First-principles data

According to PBE, a nanosheet of orthorhombic germanium monosulfide (Pnma, orthorhombic) (2 layers) has a calculated lowest direct bandgap of 1.606 eV. In experiments on bulk GeS (Pnma), the smallest direct gap is 1.6 eV (single crystal, room-temperature absorption).
At the PBE+D3(BJ) level, S6Sn2V (C2/m, monoclinic) shows a density of states within about 0.2 eV of the Fermi energy of 0.411 states/eV per atom, a spin polarization around the Fermi energy of 84.02 % and a largest single-site spin moment (m_max) of 1.083 μB.
At the r²SCAN level, the (110) surface of NbNi2Al (Fm-3m) (6.3 Å film) shows a work function φ of 4.32 eV.
At the LDA level, a neutral V vacancy in VW2N3 (R32) (24-atom cell, from the pure elements) shows a formation energy E_f of 0.71 eV.
According to PET-OMat-S+D3(BJ) (machine-learned potential), neutral scandium on the indium site (site 2 of 2) in In2N8Sc5Y (R3m, rhombohedral) (48-atom cell, from the pure elements) has a formation energy E_f of -4.52 eV.
According to MACE-MPA-0 (machine-learned potential), KSe2Ti (R3m, rhombohedral) has an enthalpy of formation of -1.19 eV/atom.
According to r²SCAN, a (100) slab of Cd5S4Se (Imm2, orthorhombic) (8.3 Å film) has an electron affinity of 4.18 eV.
According to PBEsol, AgAuHg2I2Te2 (Pmc21, orthorhombic) has a reciprocal of the direction-averaged inverse hole effective mass of 0.249 m_0.
According to PBEsol, arsenic substituting for sulfur (next to 4 Cd) in Cd2S3Zn (P3m1, trigonal) (1 in 12) (remark: doubtful: the moment doesn't fit the electron count, so bands are partly filled on this k-mesh) has a total magnetic moment per cell of 0.556 μB and a largest single-site spin moment (m_max) of 0.150 μB.
At the MACE-MPA-0+D3(BJ) (machine-learned potential) level, a (001) slab of copper diphosphide (CuP2) (P21/c, monoclinic) (7.0 Å film) shows a specific surface energy of 1.37 J m⁻².
At the PBEsol level, a (110) slab of Mo4W3 (C2/m, monoclinic) (12.9 Å film) shows a nearest-neighbor distance averaged over all atoms of 2.633 Å, a slab thickness between the outermost nuclei of 11.93 Å and a smallest interatomic separation of 2.508 Å.
According to LDA, a nanosheet of molybdenum trioxide-II (1 layer) has a VBM depth below vacuum of 8.56 eV. Measurements on MoO3 (Pnma) find an ionisation energy of 9.5 eV.
According to PBEsol, a neutral oxygen vacancy defect (site 2 of 3) in GeO8Sn3 (Cmmm, orthorhombic) (24-atom cell) has a mean radial shift ⟨Δr⟩ of the defect's first neighbours (negative if inward) of -0.154 Å and a largest displacement magnitude among host-lattice atoms of 0.610 Å.
At the r2SCAN+D3(BJ) level, a nanosheet of Ga2SeTe (P63mc, hexagonal) (1 layer) (remark: doubtful) shows an average electron effective mass of 0.17 m_0.
At the r²SCAN level, a (110) slab of CoFeNi2 (Pmm2, orthorhombic) (8.1 Å film) shows a density of states within about 0.2 eV of the Fermi energy of 0.882 states/eV per atom, a spin polarization around the Fermi energy of -67.61 % and a largest single-site spin moment (m_max) of 3.124 μB.
According to r²SCAN, a (11-20) slab of As2Mn2Sr (P-3m1, trigonal) (7.9 Å film) (remark: not the ground state) has a density of states within about 0.2 eV of the Fermi energy of 0.494 states/eV per atom, a spin polarization around the Fermi energy of 6.72 % and a largest single-site spin moment (m_max) of 3.548 μB.
According to PBEsol, a (100) slab of epsilon-Cu3Sn (Pmmn, orthorhombic) (6.4 Å film) has a specific surface energy of 1.11 J m⁻².
At the LDA (VWN) level, the (111) surface of Zr3Cd (Pm-3m) (10.1 Å film) (remark: doubtful: it includes the strain energy of another functional's geometry) shows a specific surface energy of 1.78 J m⁻².
At the PBEsol level, AlInN8Y6 (C2/m, monoclinic) shows a cell parameter a of 21.68 Å, a length of lattice vector b of 3.383 Å and a c lattice constant of 5.842 Å.
According to r²SCAN, CuAu-ordered AsGa2Sb (remark: doubtful: it includes the strain energy of another functional's geometry) has a ΔH_mix relative to GaSb (F-43m) and GaAs (F-43m) of 34.13 meV/atom.
At the r2SCAN+D3(BJ) level, a (10-10) slab of lithium hexafluorostannate (Li2SnF6) (P-31m, trigonal) (8.7 Å film) shows an electron affinity of 2.80 eV.
At the PBE level, N2NbTa (P-3m1, trigonal) (remark: doubtful: it includes the strain energy of another functional's geometry) shows an enthalpy of formation of -1.07 eV/atom.
At the LDA level, a nanosheet of delta-gallium selenide (P63mc, hexagonal) (2 layers) shows a reciprocal of the direction-averaged inverse hole effective mass of 2.243 m_0.
At the PBE level, a (100) slab of C54-titanium disilicide (3.6 Å film) shows a density of states within about 0.2 eV of the Fermi energy of 0.661 states/eV per atom.
At the PBEsol level, Mo3Si8W (Immm, orthorhombic) shows an elastic-constant Debye temperature TD of 711.3 K.
At the revTPSS level, chromium dihydride (CrH2) (Fm-3m, cubic) (remark: not the ground state) shows a density of states within about 0.4 eV of the Fermi energy of 0.618 states/eV per atom, a spin polarization around the Fermi energy of 32.32 % and a largest single-site spin moment (m_max) of 2.265 μB.
At the r²SCAN level, Cl substituting for N (next to 4 Hf and 2 Zr) in HfZrN2 (Pmma) (1 in 16) (remark: doubtful: it includes the strain energy of another functional's geometry) shows a ΔE_sub of 4.39 eV.
At the PBEsol level, a (010) slab of Pd7Se2 (P21/c, monoclinic) (5.3 Å film) shows a density of states within about 0.2 eV of the Fermi energy of 0.902 states/eV per atom.
According to PBE, a neutral zinc vacancy defect in Se3TeZn4 (P-43m, cubic) (32-atom cell) has a mean radial shift ⟨Δr⟩ of the defect's first neighbours (negative if inward) of -0.120 Å and a largest displacement magnitude among host-lattice atoms of 0.284 Å.
According to GFN1-xTB (tight binding), a neutral copper self-interstitial in copper (Cu) (I4/mmm, tetragonal) (under -0.8% of biaxial strain in the (001) plane, 27-atom cell, from the pure elements) (remark: doubtful: it relaxed to a cell whose proportions differ from the given one's by over 8%) has a formation energy E_f of 3.26 eV.
According to PET-OMAD-S (machine-learned potential), HfTi2Ta2NbN6 (Pmm2) has a cell volume per atom of 10.3 Å3/atom.
According to PET-OMat-S (machine-learned potential), indium substituting for gallium (site 4 of 8) in As7Ga8Sb (Cm, monoclinic) (1 in 24) has a ΔE_sub of 0.27 eV.